Computed values

r2SCAN+D3 gives BaGa2Ge2O8 [#14] a formation energy of -2.23 eV/atom.
B3LYP predicts that HgCl2 [Pnma] (remark: it relaxed far from the starting structure) has a formation energy of -0.66 eV/atom. Experimentally, HgCl2 (Pnma) has a formation enthalpy of -228.4 kJ/mol (298 K).
LAK gives kyawthuite (bismuth antimonate) [#15] a formation energy of -1.52 eV/atom.
HSEsol gives layered perovskite strontium pyroniobate [#36] a formation energy of -3.11 eV/atom.
r2SCAN meta-GGA predicts that corundum-type Mg4Ta2O9 [#165] has a formation energy of -3.09 eV/atom.
optB86b-vdW predicts that LuCo3B2 [#191] has a formation energy of -0.56 eV/atom.
HSE06+D3 predicts that chromium aluminium carbide MAX phase has a formation energy of 0.07 eV/atom.
BEEF-vdW gives Cu3N [Pm-3m] a formation energy of 0.32 eV/atom. As measured, it has a formation enthalpy of 17.7 kcal/mol.
B3LYP predicts that rock-salt HfN [Fm-3m] has a formation energy of -1.68 eV/atom. Experimentally, it has a formation enthalpy of -373.6 kJ/mol (298 K, Kubaschewski thermochemical tables).
vdW-DF3-opt2 gives cubic thallium manganese trichloride a formation energy of -1.22 eV/atom.
revTPSS predicts that 3R-silver indium oxide has a formation energy of -1.02 eV/atom.
HSE06+D3 predicts that spinel tritin tetranitride [#227] has a formation energy of 0.05 eV/atom.